In the lab, unstrained TiO2 (rutile, P42/mnm) shows a smallest direct gap of 3.2 eV.
Q: What does GW (G₀W₀@PBE) give for rutile TiO2 [P42/mnm] (+0.5% biaxial strain in the (001) plane)?
A: The computed smallest direct gap is 3.256 eV.

Task: estimate the DFT (PBE) result for GeSi2N4 [P21/m] (+1.5% shear strain between [010] and [100]).
Answer: computed smallest direct gap 3.618 eV

Task: estimate the HSE06 hybrid DFT result for macedonite (PbTiO3).
Answer: computed smallest direct gap 3.379 eV

Experiment gives W0.5Mo0.5Se2 (alloy, P63/mmc) a smallest direct gap of 1.6 eV (80 K, reflectance).
Q: What does rev-vdW-DF2 give for hexagonal ordered W0.5Mo0.5Se2 [P-6m2]?
A: The computed smallest direct gap is 1.287 eV.